Simulation summary

NiZr (space group Pm-3m) by r2SCAN => D(E) averaged from about 0.2 eV below to about 0.2 eV above E_F 1.040 states/eV per atom, mean carrier speed at the Fermi energy 4.587 10⁵ m/s
14H-SiC (space group P3m1), -2.4% biaxial strain in the (0001) plane by PBEsol => lattice constant a 3.011 Å, c 35.51 Å, mass density 3.345 g/cm3, mean nearest-neighbor separation 1.856 Å, shortest C–neighbor distance in the first coordination shell 1.855 Å, longest C bond length in the first coordination shell 1.889 Å [experiment: unstrained SiC (P3m1): a = 3.08, c = 35.277 Å (diffraction); unstrained SiC (alpha, wurtzite, P63mc): density 3.21 g/cm³ (300 K)]
Ta4Co7Cu (space group C2/m) by PBE (remark: doubtful: it includes the strain energy of another functional's geometry) => formation energy per atom -0.15 eV/atom
SnGe2SiO8 (space group Pmmm), -2% uniaxial strain along [010] by HSE06@PBE => computed minimum direct band gap 3.109 eV
cubic Zr2SrBaO6 (space group Fm-3m, cubic) by PBEsol => softest optical mode frequency at q = 0 (negative if unstable) -145.4 cm^-1
trigonal Ge6Si5C (space group P3m1, trigonal), at 10 GPa by GFN1-xTB (tight binding) => average volume per atom 19.3 Å³/atom
cubic In4PN3 (space group P-43m, cubic) by PET-MAD-S 1.6 (machine-learned potential) => formation energy per atom -0.06 eV/atom
monoclinic Al2In4N4AsP (space group Cm, monoclinic), +2% uniaxial strain along [010] by PET-MAD-S 1.6+D3(BJ) (machine-learned potential) => average volume per atom 17.1 Å³/atom
tetragonal Zr2PbBaO6 (space group P4/mmm, tetragonal), +1.5% uniaxial strain along [110] by PBEsol => average volume per atom 14.6 Å³/atom
MoReTe4 (space group R3m) by LDA (remark: doubtful: it includes the strain energy of another functional's geometry) => formation energy per atom 0.05 eV/atom
trigonal ZnCd2HgO4 (space group P3m1, trigonal) by MACE-MPA-0 (machine-learned potential) (remark: without LO-TO splitting) => maximum zone-center phonon frequency (no LO-TO splitting) 497 cm^-1
rhombohedral BiSb3Te6 (space group R3m, rhombohedral) by PBE+D3(BJ) => formation energy per atom -0.15 eV/atom
CsCl-type LiAu (space group Pm-3m) by PET-MAD-S 1.6 (machine-learned potential) => average volume per atom 15.0 Å³/atom
trigonal Te (space group P3121), at 4 GPa by PBE+D3(BJ) (remark: without LO-TO splitting) => maximum zone-center phonon frequency (no LO-TO splitting) 132 cm^-1 [experiment: Te (P3221) at ambient pressure: highest zone-centre phonon 141 cm⁻¹ (Raman at room temperature)]
rhombohedral Cu3AgO2 (space group R-3m, rhombohedral), at 4 GPa by B3LYP => computed band gap E_g 2.27 eV
AlB3N4 (space group Imm2), at 0.5 GPa by PBE+D3(BJ) => longest Al bond length in the first coordination shell 1.697 Å, relative volume variation -1.502 %
trigonal ordered ZnSe0.5Te0.5 (space group P3m1, trigonal), +4.5% shear strain between [1-100] and [0001] by PBEsol (remark: without LO-TO splitting) => maximum zone-center phonon frequency (no LO-TO splitting) 212 cm^-1
trigonal V2Ti4CN (space group P-3m1, trigonal) by SevenNet-0 (machine-learned potential) => polycrystalline shear modulus in the Voigt-Reuss-Hill approximation 46.86 GPa, modulus of elasticity (Hill average) 127.7 GPa, single-crystal elastic constant C11 241.3 GPa, single-crystal elastic constant C12 121.4 GPa, single-crystal elastic constant C13 101.0 GPa, single-crystal elastic constant C33 261.1 GPa
triclinic In2ScYN4 (space group P1, triclinic) by PBE (remark: doubtful) => hole eff. mass (directional harmonic avg.) 0.685 m_e
hexagonal TaC (space group P63/mmc, hexagonal) by rVV10 => D(E) averaged from about 0.2 eV below to about 0.2 eV above E_F 0.431 states/eV per atom, mean carrier speed at the Fermi energy 6.127 10⁵ m/s
Ge3Si3N8 (space group C2), -3% biaxial strain in the (100) plane, other dimensions held by HSE06@PBE => computed band gap E_g 4.98 eV
PbTa3C2Ge2 (space group Cmm2) by MS2 => D(E) averaged from about 0.2 eV below to about 0.2 eV above E_F 0.597 states/eV per atom
PbZnSe2 (space group P3m1) by PBE => electron effective mass 0.37 m_e
orthorhombic Zr4CN3 (space group Cmmm, orthorhombic) by TPSS => D(E) averaged from about 0.2 eV below to about 0.2 eV above E_F 0.277 states/eV per atom